Calculated properties

DSH predicts that Ga2AlP3 (space group I-4m2) (ε_biax = -0.75% in the (001) plane) has a computed band gap of 2.27 eV. HSE gives Ta3WCo2 (space group Fmm2) (ε_biax = -0.75% in the (001) plane) a computed band gap of 0.00 eV. LDA gives Ba3SrNb2O9 (space group P-3m1) (-1.5% biaxial strain in the (10-10) plane) a computed band gap of 2.99 eV. AM05 gives gallium niobate (space group I-4m2) a computed band gap of 1.78 eV. r2SCAN+rVV10 gives In2AlBAs4 (space group Amm2) (ε_biax = +0.75% in the (001) plane) a computed band gap of 0.00 eV. r2SCAN+D3(BJ) gives Cu3Sn (space group Pm-3m) a computed band gap of 0.00 eV. As measured, Cu3Sn (Cmcm) has a band gap of 0 eV (metallic, no gap). HSE12s gives Nb10PbSi (space group C2/m) a computed band gap of 0.00 eV. GGA-PBEsol gives AgCd2AlTe4 (space group I-42m) (at 1.5 GPa) a computed band gap of 0.97 eV. HISS predicts that Y6Zn2AlIn3 (space group I4mm) has a computed band gap of 0.00 eV. AM05 gives Ga5N3P2 (space group R3m) a computed band gap of 0.00 eV. HISS+SOC gives RbBa2O6At (space group R-3) a computed band gap of 4.15 eV. rev-vdW-DF2 gives Hg3S2Se (space group P31m) (fixed Cd3S2Se cell) a computed band gap of 0.00 eV.